Calculated properties

uranium monoantimonide (P6_3/mmc), B4-type starting model | HSE06 | largest atomic spin magnetic moment: 2.765 μ_B | E − E_rocksalt: 291.9 meV/atom; vs experiment: USb (NaCl type, Fm-3m): ordered moment 2.8 μB (for U)
AmBr3 (P63/m) | HSE06 | largest atomic spin magnetic moment: 5.916 μ_B
Bi1 Ca2 O6 Os1 (R-3), -1% (0001) biaxial strain | HSE12 | largest atomic spin magnetic moment: 2.266 μ_B
Ba4TiRuO8 (Cmmm), -1% uniaxial strain along [010] | r2SCAN | largest atomic spin magnetic moment: 1.414 μ_B | strain energy Es: 0.890 meV/atom | uniaxial stress (tension positive): -1.651 GPa
Co1 Mn2 Zn1 (F-43m) | r2SCAN (remark: not the ground state) | largest atomic spin magnetic moment: 3.663 μ_B
Au1 Co1 O6 Y2 (R-3) | PBEsol (remark: doubtful) | largest atomic spin magnetic moment: 0.729 μ_B
Ba2 Fe3 O8 Y1 (P4/mmm) | HSE06 | largest atomic spin magnetic moment: 4.253 μ_B; vs experiment: ordered moment 3.8 μB (for Fe, 10 K, neutron diffraction)
Mn2As2O7 (C2/m), spins alternating (100) planes | HSE06 | largest atomic spin magnetic moment: 4.602 μ_B
C10H10FeN4O10 (P-1) | rVV10 | largest atomic spin magnetic moment: 3.493 μ_B
Cs2Li4ReO6 (P-3m1) | HSE06 (remark: doubtful: two programs disagree under PBEsol) | largest atomic spin magnetic moment: 0.448 μ_B
Ca1 Mn1 O8 S1 Te1 (P3m1) | HSE06 | largest atomic spin magnetic moment: 4.596 μ_B
Ca2 I6 Mn1 (P-31m), external pressure of 1 GPa | LDA | largest atomic spin magnetic moment: 4.215 μ_B
Mg1 O3 V1 (Cmcm), -1% (010) biaxial strain | PBEsol | largest atomic spin magnetic moment: 0.991 μ_B | median of the energy distribution of optical transitions: 6.512 eV | strain energy Es: 1.894 meV/atom | mean in-plane stress σ∥ (positive = tensile): -1.993 GPa
Ba1 Ir1 O6 Pt1 (P312) | HSE06 | largest atomic spin magnetic moment: 1.459 μ_B
Hf2 O5 Ti1 (Cmc2_1), external pressure of 2 GPa | HSE06 | largest atomic spin magnetic moment: 1.383 μ_B
Mn1 Pd1 S3 Se1 (Cm), uniaxial strain ε = +0.8% along [010] | LDA | largest atomic spin magnetic moment: 2.652 μ_B
manganese silicon telluride (P-31c) | HSE06 (remark: not the ground state) | largest atomic spin magnetic moment: 4.522 μ_B; vs experiment: ordered moment 4.2 μB (single crystal, for Mn, 4 K, single-crystal neutron diffraction)
Cr1 O10 Si4 Zn1 (P4/ncc) | vdW-DF-cx | largest atomic spin magnetic moment: 3.679 μ_B
C1 Mn2 N2 O2 (C2/m) | HSE06 | largest atomic spin magnetic moment: 3.657 μ_B
Ga1 Mn1 Rh2 (Fm-3m), spin arrangement: tetrahedral | LDA | largest atomic spin magnetic moment: 3.396 μ_B | relative total energy (ferromagnetic start = 0): 52.69 meV per Mn atom
B2 O6 Sc1 V1 (R-3) | PBEsol | largest atomic spin magnetic moment: 1.517 μ_B
As2 Mn1 O6 (P-31m), up-up-down spin configuration | PBEsol+SOC | largest atomic spin magnetic moment: 4.481 μ_B | max. abs. orbital moment on a single atom: 0.001 μ_B | relative total energy (ferromagnetic start = 0): -13.01 meV per Mn atom
C4H10Br2CuN10 (P-1) | rVV10 | largest atomic spin magnetic moment: 0.503 μ_B
Br6 Cs1 Os1 (R-3m), external pressure of 4 GPa | vdW-DF2 | largest atomic spin magnetic moment: 1.855 μ_B
CsUCuSe3 (Cmcm), +1.5% biaxial strain in the (100) plane | HSE06 | largest atomic spin magnetic moment: 1.952 μ_B
Co2 Pt1 (C2/m), ferromagnetic alignment | MVS | largest atomic spin magnetic moment: 1.957 μ_B
Ca1 Cr1 F6 (R-3) | BEEF-vdW | largest atomic spin magnetic moment: 1.908 μ_B
Fe1 O6 Ru1 Sr1 (P-31c) | B3LYP | largest atomic spin magnetic moment: 2.592 μ_B
BaNd2O4 (Cmcm) | PBEsol | largest atomic spin magnetic moment: 2.835 μ_B
Mn1 Pt1 (P4/mmm), (100) in-plane biaxial strain of +3%, no out-of-plane cell relaxation | PBEsol | largest atomic spin magnetic moment: 3.677 μ_B | strain energy Es: 34.42 meV/atom | mean in-plane stress σ∥ (positive = tensile): 12.33 GPa; vs experiment: unstrained Mn1 Pt1 (P4/mmm): ordered moment 4.3 μB (for Mn, atomically ordered)
iron(II) chloride, two-dimensional structure | r2SCAN (remark: doubtful: this method may have relaxed the cell to another structure than the given one) | largest atomic spin magnetic moment: 3.600 μ_B
Al1 Co6 Mg5 (Immm) | AM05 (remark: doubtful: the result may owe much to the strain of another method's geometry) | largest atomic spin magnetic moment: 1.213 μ_B